Calculated properties

According to HSE06@PBE, an ordered Mg0.5Zn0.5F2(100) slab (#65) (13.4 Å film) has a calculated energy gap of 6.58 eV.
At the B3LYP+D3(BJ) level, Hf2ZrSnTi4O16 (#5) shows a calculated energy gap of 4.65 eV.
At the HSE06@PBE level, a two-dimensional structure of PbBrI (#160) (3 layers) shows a calculated energy gap of 3.08 eV.
According to PBE, ordered PbTe0.75Se0.25 (#221) has a calculated energy gap of 0.20 eV.
At the PBE0@PBE level, diamond cubic Si shows a calculated energy gap of 1.76 eV. Measurements on it find a band gap of 1.1 eV (crystalline).
At the HSE06@PBE level, In2Ga3AlAsP5 (#1) shows a calculated energy gap of 1.87 eV.
According to PBE, NbVO5 (#8) has a calculated energy gap of 1.74 eV.
At the r2SCAN+rVV10 level, a two-dimensional structure of PbO (#129) (3 layers) shows a calculated energy gap of 1.91 eV. In experiments on bulk PbO (P4/nmm), the band gap is 1.94 eV (300 K, optical absorption).